Simulation summary

Calculations on Ca₃GeO [No. 62] with HSE06 yield a computed minimum direct band gap of 0.68 eV and a computed E_g^SOC of 0.63 eV. When Ca3GeO (Imma) is measured, the band gap is 0.8 eV (powder, diffuse reflectance) and the optical gap is 0.8 eV (from a Tauc plot for a direct gap, at room temperature, by diffuse reflectance, on a pressed powder).
With PBEsol, we obtain for Mo₂K₂O₇ [No. 2] a shear modulus of 13 GPa and an elastic modulus of 33 GPa.
With r²SCAN, we obtain for Ti₄Sr₃Cs₂O₁₁F₂ [No. 42] a bulk modulus B of 60 GPa.
With r2SCANh, we obtain for Si37C35 [P3m1] a ΔE_f of -0.2 eV atom⁻¹.
With DD-r2SCANH with spin-orbit coupling, we obtain for CuLaOSe [No. 129] a computed bandgap of 2.8 eV. Experimentally, it has a band gap of 2.8 eV (powder, diffuse reflectance absorption edge).
Calculations on the fct PtFe(101) surface (slab: large) with RPBE yield an adsorption energy of atomic oxygen at the GGA-RPBE level of 0.15 eV.
With r2SCAN+rVV10, we obtain for YTiSbO6 [P312] a magnetic moment per atom of 0.0 Bohr magnetons per atom.
With r2SCAN+rVV10, we obtain for InPb₅Cs₆Br₁₈ [No. 2] a ΔE_f of -1.5 eV atom⁻¹.